## Cs<sub>3</sub>Rh<sub>2</sub>Cl<sub>9</sub> (space group R3m, no. 160)
PBE results
enthalpy of formation: -1.31 eV atom⁻¹

## NaTmO2 (space group C2/c)
r2SCAN results
volume: 12.9 Å3/atom

## CaPt<sub>3</sub>P (space group P4/nmm, no. 129)
r2SCAN+rVV10 results
mass density: 12.53 g/cc
formation energy ΔE<sub>cp</sub> relative to the most competing phases: -55 meV/atom
atomization energy per atom: 5.77 eV atom⁻¹
density of states at the Fermi level: 0.46 per eV per atom

## CuInS2 (space group Pna21)
r2SCAN+rVV10 results
enthalpy of formation: -0.63 eV atom⁻¹
measured: CuInS2 (I-42d): formation enthalpy -221.7 kJ/mol

## Sm<sub>3</sub>(BO<sub>3</sub>)S<sub>3</sub> (space group P-1, no. 2)
HSE06 results
remark: 4f levels left out
theoretical band gap: 2.35 eV

## SrCa(CO3)2 (space group Pmc21)
r2SCAN results
magnetization M: 0.00 μ_B/atom

## Ca<sub>3</sub>N<sub>2</sub> (space group C2/m, no. 12)
the RPA on formation and cohesion (on PBEsol's orbitals) results
RPA atomization energy per atom: 3.61 eV atom⁻¹
formation energy in the random phase approximation: -0.77 eV atom⁻¹
measured: Ca3N2 (hexagonal): formation enthalpy -432 kJ/mol

## YBeB<sub>4</sub> (space group Cmmm, no. 65)
r2SCAN results
mass density: 4.13 g/cc
formation energy ΔE<sub>cp</sub> relative to the most competing phases: 78 meV/atom
atomization energy per atom: 5.92 eV atom⁻¹
density of states at the Fermi level: 0.11 per eV per atom

## CdB<sub>2</sub>O<sub>4</sub> (space group C2/c, no. 15)
r2SCAN+rVV10 results
shear modulus of elasticity: 33 GPa
Young's modulus of elasticity: 90 GPa

## Mo5Te7Se3 (space group Cm)
r2SCAN+rVV10 results
volume: 24.5 Å3/atom

## Fe3CeSi2 (space group P6/mmm, #191)
r2SCAN results
mass density: 6.86 g/cc
formation energy ΔE<sub>cp</sub> relative to the most competing phases: 58 meV/atom
atomization energy per atom: 4.90 eV atom⁻¹
density of states at the Fermi level: 0.75 per eV per atom

## Ag<sub>2</sub>MgHfO<sub>4</sub> (space group C2/c, no. 15)
PBE results
magnetization M: 0.00 μ_B/atom

## ScFe<sub>2</sub>P<sub>2</sub> (space group I4/mmm, no. 139)
PBE results
magnetization M: 0.00 μ_B/atom

## Li<sub>2</sub>SrGe (space group Pmmn, no. 59)
r2SCAN results
mass density: 3.14 g/cc
formation energy ΔE<sub>cp</sub> relative to the most competing phases: -34 meV/atom
atomization energy per atom: 2.70 eV atom⁻¹
density of states at the Fermi level: 0.09 per eV per atom

## Cs2CdMnF6 (space group Fm-3m)
r2SCAN results
shear modulus of elasticity: 31 GPa
Young's modulus of elasticity: 81 GPa

## K<sub>5</sub>IO<sub>6</sub> (space group Cm, no. 8)
r2SCAN results
energy required to liberate one O<sub>2</sub> molecule: 2.92 eV per molecule
mass of O<sub>2</sub> liberated in step 1 per unit mass of starting material: 15.3 %

## YC<sub>7</sub>I<sub>2</sub> (space group C2/m, no. 12)
r2SCAN+rVV10 results
enthalpy of formation: -0.44 eV atom⁻¹

## Cu2FeSnSe4 (space group I-42m)
r2SCAN results
magnetization M: 0.00 μ_B/atom

## Ca<sub>2</sub>VWO<sub>6</sub> (space group P2<sub>1</sub>/c, no. 14)
r2SCAN+rVV10 results
volume: 11.4 Å3/atom

## PmRu<sub>2</sub>P<sub>2</sub> (space group I4/mmm, no. 139)
r2SCAN results
mass density: 8.38 g/cc
density of states at the Fermi level: 0.418 per eV per atom

## TlBO<sub>3</sub> (space group R-3c, no. 167)
PBE results
mass density: 7.27 g/cc
formation energy ΔE<sub>cp</sub> relative to the most competing phases: 3 meV/atom
atomization energy per atom: 5.05 eV atom⁻¹

## Cs<sub>4</sub>PbMnSe<sub>4</sub> (space group I-4, no. 82)
PBE results
mass density: 4.68 g/cc
formation energy ΔE<sub>cp</sub> relative to the most competing phases: 66 meV/atom
atomization energy per atom: 2.88 eV atom⁻¹

## Ba<sub>4</sub>AgBiTe<sub>2</sub> (space group I4/mmm, no. 139)
r2SCAN+rVV10 results
mass density: 5.36 g/cc
atomization energy per atom: 3.82 eV atom⁻¹

## Mg<sub>3</sub>Ir<sub>5</sub>B<sub>2</sub> (space group P4/mbm, no. 127)
PBE results
volume: 13.5 Å3/atom